Calculated properties

With MACE-MPA-0 (machine-learned potential), we obtain for Al1 Ga1 In2 O6 (space group #8) ([010] axis strained uniaxially by +0.75%) a volume per atom of 12 Å3/atom. With PBE, we obtain for Co5 Fe8 Ni3 (space group #10) ((001) in-plane biaxial strain of +1.6%) a net spin moment of 2.0 μB/atom. With SevenNet-0 (machine-learned potential), we obtain for Co1 Fe1 Ni1 (space group #107) ((100) in-plane biaxial strain of -1%) a volume per atom of 11 Å3/atom. Measurements on Na1 Tl1 (Fd-3m) find a volume of 26.19 Å³/atom (diffraction). With PET-OMat-S (machine-learned potential), we obtain for Na1 Tl1 (space group #227) a volume per atom of 28 Å3/atom.